According to HSE06+D3(BJ), GaBr$_{2}$I (C2/m, monoclinic) (P = 4 GPa) has a computed band gap of 3.75 eV.
According to HSE06 hybrid DFT, Ba2Ag2HfS5 (C2/m) has a computed band gap of 1.26 eV.
At the HSE06+D3(BJ) level, orthorhombic CuGeO$_{3}$ (+1.5% shear deformation between [001] and [100]) shows a computed band gap of 3.34 eV. As measured, unstrained CuGeO3 (orthorhombic chain germanate, Pmma) has a band gap of 3.5 eV (optical absorption).
At the HSE06 hybrid DFT level, ScHfNO2 (I212121) (-1% biaxial strain in the (001) plane) shows a mean electron effective mass of 0.56 m_e.
According to DFT-LDA, Ba$_{2}$MnGa$_{2}$O$_{6}$ (barium manganese gallium oxide) (R$\bar{3}$m, rhombohedral) has a largest spin moment on one atom of 2.749 μB, a magnetocrystalline anisotropy (positive for an easy axis) of 0.005 meV/atom, a magnetocrystalline anisotropy per volume (positive for an easy axis) of 0.053 MJ/m³ and an orbital moment of the most magnetic element of -0.010 μB.
At the MACE-MPA-0 (machine-learned potential) level, Sn$_{3}$SeTe$_{2}$ (C2/c, monoclinic) shows a formation energy of -0.34 eV/atom.
According to mTASK, Mg$_{5}$TeSe$_{4}$ (Immm, orthorhombic) (+2% biaxial strain in (100), no Poisson relaxation) has a mean electron effective mass of 0.35 m_e.
According to SevenNet-0 (machine-learned potential), Zr$_{3}$Si$_{4}$C$_{7}$ (R3m, rhombohedral) has a formation energy of -0.11 eV/atom.
According to GGA-PBEsol, Ag$_{3}$CuS$_{2}$ (silver copper sulfide) (I4$_{1}$/a, tetragonal) ((001)-plane biaxial strain: -0.8%) (remark: doubtful) has a hole mass (harmonic mean over directions) of 0.545 m_e.
According to vdW-DF2, intermetallic IrPd$_{5}$Ni$_{6}$ (Pmm2, orthorhombic) has a density of states within about 0.4 eV of the Fermi level of 1.682 states/eV per atom, a spin polarisation near the Fermi level of -37.52 % and a largest spin moment on one atom of 0.738 μB.
At the PET-OMAD-S+D3(BJ) (machine-learned potential) level, CsSnBiBr$_{6}$ (cesium tin bismuth bromide) (P$\bar{3}$1c, trigonal) (remark: doubtful: it relaxed to a cell whose proportions differ from the given one's by over 8%) shows a volume of 38.4 Å³/atom.
At the r2SCAN meta-GGA level, Pd2Ge3Si (Aem2) shows a density of 7.494 g/cm³, a mean distance to the nearest neighbour of 2.545 Å, a lattice constant a of 5.903 Å, a lattice constant b of 11.66 Å, a lattice constant c of 5.906 Å and a mean distance from the Pd site to its 9 nearest neighbours of 2.626 Å.
According to HSE06 hybrid DFT, intermetallic ZrTi$_{4}$Co (P4/mmm, tetragonal) has a volume of 17.0 Å³/atom.
According to rVV10, C$_{10}$H$_{4}$F$_{2}$O$_{2}$S (Pnma, orthorhombic) has a formation energy of -0.34 eV/atom.
At the TPSS level, Nb$_{3}$CrAl$_{2}$B$_{2}$ (niobium chromium aluminum boride) (P3m1, trigonal) shows a computed band gap of 0.00 eV.
At the MACE-MPA-0 (machine-learned potential) level, MgPtO3 (P6322) shows a bulk modulus of 120 GPa.